Ba<sub>2</sub>GeBi<sub>5</sub> (space group I4mm, #107), neutral point defect V<sub>Bi</sub> (5-fold site), 32-atom cell by r2SCAN => N(E) within ~0.4 eV of E<sub>F</sub> 0.450 states/eV per atom
VCo<sub>3</sub>Si<sub>5</sub> (space group I-4m2, #119), point defect Ni<sub>Co</sub> (next to 8 Si), 1 in 12 by PBEsol => N(E) within ~0.4 eV of E<sub>F</sub> 0.338 states/eV per atom
In<sub>2</sub>Al (space group Fddd, #70) by PBEsol => N(E) within ~0.4 eV of E<sub>F</sub> 0.446 states/eV per atom
ErPd2Si2 (space group I4/mmm, tetragonal) by PBEsol => N(E) within ~0.4 eV of E<sub>F</sub> 1.416 states/eV per atom, electron spin polarization in an energy window around E<sub>F</sub> -62.71 %, largest atomic spin magnetic moment 2.559 Bohr magnetons; vs measured: ordered moment 8.2 μB (for Er, 166Er Mössbauer hyperfine field)